compound	space group	case	experiment	functional	remark	result
SrTe3	#113	(100) surface plane, 3.9 Å thick film	-	HSE	-	ionization energy 4.94 eV
silicon ditelluride (SiTe2)	-	free-standing 2D crystal	-	HISS	-	calculated widest gap near the Fermi level 2.467 eV; calculated gap between filled and empty levels 2.467 eV
La2AsSe	#123	-	-	HSEsol	-	density of states within about 0.4 eV of the Fermi level 0.301 states/eV per atom
CaV2O5	#59	Nb_V, doped with 12.5% niobium	-	HSE	not the ground state	calculated gap between filled and empty levels 0.101 eV; net spin moment of the cell 6.001 μB; largest spin moment on one atom 0.998 μB
U3Bi4	I-43d	-	ordered moment 2.31 μB (Th3P4 type, for U, U5-6 sites, net moment along [001])	HSEsol	-	density of states within about 0.4 eV of the Fermi level 0.646 states/eV per atom; spin polarisation near the Fermi level 27.25 %; largest spin moment on one atom 2.537 μB
MnSbTe	P3m1	-	-	r2SCAN+rVV10	-	density of states within about 0.2 eV of the Fermi level 0.449 states/eV per atom; mean Fermi velocity 6.957 10⁵ m/s; spin polarisation near the Fermi level -4.52 %; shear modulus (Hill average) 6.78 GPa; Young's modulus (Hill average) 19.02 GPa; elastic constant C11 55.80 GPa
Sc2SbTe	#166	(11-20) surface plane, 8.2 Å thick film	-	LDA	-	work function 4.00 eV
V3Se4	#12	-	-	HISS	not the ground state	largest spin moment on one atom 2.048 μB
MgV2O4	#141	-	-	r²SCAN	not the ground state	lattice constant a 5.932 Å; lattice constant c 8.393 Å
Nb2ZnAl3	#194	(10-10) surface plane, 4.4 Å thick film	-	r²SCAN	-	mean distance to the nearest neighbour 2.584 Å; distance between the film's outermost nuclei 3.305 Å; shortest distance between two atoms 2.489 Å
Cs4RbCuSb2	#166	-	-	SevenNet-0 (machine-learned potential)	-	formation energy -0.32 eV per atom
Sr2CaWO6	P21/c	-	band gap 3.51 eV (double perovskite, powder, optical gap quoted from earlier work)	LDA	-	calculated widest gap near the Fermi level 3.136 eV; calculated gap between filled and empty levels 3.136 eV